We ran HSE06@PBE on ordered Al1.5Ga0.5O3 [R3, no. 146] and found that its calculated E_gap is 6.31 eV. In experiments on Al1.5Ga0.5O3 (alloy, R-3c), the band gap is 7.88 eV (film, XPS energy-loss onset).

We ran DFT-r2SCAN on the magnesium zinc oxide Mg5ZnO6 [C2/m, no. 12] and found that its calculated E_gap is 4.24 eV.

We ran DFT (LDA) on Bi5SbSe2Te7 [P3m1, no. 156] ((0001) in-plane biaxial strain of +1%, no out-of-plane cell relaxation) (remark: doubtful: the gap is so narrow that the bands may be crossed or inverted) and found that its calculated E_gap is 0.07 eV.

When olivine lithium cobalt(II) phosphate is calculated with DFT (LDA), the calculated E_gap is 0.00 eV. In the lab, LiCoPO4 (Pnma) shows an optical gap of 4.6 eV (powder, main absorption edge in diffuse reflectance).

We ran DFT-r2SCAN on Au4Ag5In3 intermetallic [P3m1, no. 156] and found that its calculated E_gap is 0.00 eV.

We ran PBE0@PBE on a sheet of Sb2SeTe2 (uniaxially strained by -1.5% along a shortest lattice vector) and found that its calculated E_gap is 1.67 eV.

When CdFe4P4S [I4/mmm, no. 139] is calculated with DFT-PBE, the calculated E_gap is 0.00 eV.

When SnSi3O8 [Cmmm] (+3.38% shear strain between [010] and [001]) is calculated with DFT-PBEsol, the calculated E_gap is 3.31 eV.

We ran DFT-PBEsol on In2Ga2S3Se [Pm, no. 6] and found that its calculated E_gap is 1.56 eV.

We ran HSE06@PBE on the rubidium indium hafnium oxide RbInHf2O6 [I-42m, no. 121] (at 4 GPa) and found that its calculated E_gap is 3.12 eV.

When tetraiodogermane [P-43m, no. 215] is calculated with DFT-HSE06, the calculated E_gap is 1.93 eV.

We ran HSE06@PBE on Be3B2O6 [P42/mnm, no. 136] ([100] axis strained uniaxially by -1%) and found that its calculated E_gap is 9.60 eV.

We ran DFT-PBE on a sheet of ordered GeS0.5Se0.5 and found that its calculated E_gap is 1.10 eV.

We ran HSE06@PBE on wurtzite cadmium(II) selenide [P63mc, no. 186] and found that its calculated E_gap is 1.52 eV. Experiment gives CdSe (P63mc) a band gap of 1.7 eV (300 K).

When ordered Si0.5Ge0.5 [Pm, no. 6] is calculated with DFT-PBEsol, the calculated E_gap is 0.43 eV. As measured, Si0.5Ge0.5 (alloy, amorphous) has an optical gap of 1.45 eV (film, hydrogenated a-Si,Ge:H, about 50 at.% Ge, glow discharge, Tauc plot).

When cubic perovskite barium metatitanate (optimized from Pm-3m input geometry) is calculated with DFT-r2SCAN, the calculated E_gap is 2.22 eV. Measurements on it find a band gap of 3.41 eV (thermal gap from high-temperature equilibrium conductivity (above 600 C), conductivity minimum vs PO2).

When ordered Si0.5Ge0.5O2 [Pnc2, no. 30] is calculated with DFT-PBEsol, the calculated E_gap is 3.36 eV.

We ran optB88-vdW on HfSeTe [P3m1, no. 156] ([11-20] axis strained uniaxially by +2%) and found that its calculated E_gap is 0.00 eV.

When In4GaSb3As2 [Imm2, no. 44] (lattice fixed to that of In4GaSb3P2) is calculated with r²SCANh, the calculated E_gap is 0.69 eV.

When ordered Cd0.75Zn0.25Se [Pm, no. 6] (at 2 GPa) is calculated with PBEsol+SOC, the calculated E_gap is 0.55 eV.

We ran DFT-r2SCAN on lead metastannate [Amm2, no. 38] and found that its calculated E_gap is 1.51 eV. In the lab, PbSnO3 (Fd-3m) shows a band gap of 2.8 eV (powder, UV-vis diffuse reflectance).

When fluorite-type platinum dialuminide [Fm-3m, no. 225] ((001) in-plane biaxial strain of +2%, no out-of-plane cell relaxation) is calculated with MS2, the calculated E_gap is 0.00 eV. In the lab, unstrained PtAl2 (Fm-3m) shows a band gap of 0 eV (a metal, no gap).

We ran GW (G₀W₀@PBE) on Ga2CS [P3m1, no. 156] and found that its calculated E_gap is 1.88 eV.

We ran DFT-r2SCAN on the scandium indium oxide ScInO3 [R32, no. 155] (-1.5% biaxial strain parallel to (0001)) and found that its calculated E_gap is 3.55 eV.